Computed values

ClCuMgN (#119) by r²SCAN => electronic density of states near the Fermi level (within about 0.2 eV) 0.642 states/eV per atom
KNa2SbI6 (P4/m) by r²SCAN (remark: doubtful: it includes the strain energy of another functional's geometry) => formation energy per atom -1.0 eV per atom
SrPb (Cmcm), +1% uniaxial strain along [100] by MACE-MPA-0 (machine-learned potential) => cell volume per atom 37 Å^3/atom; vs experimental value: unstrained SrPb (Cmcm): volume 35.66 Å³/atom (diffraction)
TlNiHf2F11 (P-1) by PBE+U => maximum atom-resolved spin moment 1.860 μB
Ag2GaFeTe4 (I-4) by BLYP => electronic density of states near the Fermi level (within about 0.2 eV) 0.604 states/eV per atom, spin polarization ratio near the Fermi energy -9.60 %, maximum atom-resolved spin moment 2.976 μB
M'-YTaO4 (P2/c) by BLYP => formation energy per atom -3.6 eV per atom; vs experimental value: formation enthalpy -2067 kJ/mol (M' monoclinic, powder, 298 K, oxide melt solution calorimetry with literature oxide enthalpies)
Ag$_{5}$CuSn$_{2}$ (#25) by PBE => cell volume per atom 19 Å^3/atom
Pb2SnTiO6 (Fm-3m) by HSE06 => calculated energy band gap 4.1 eV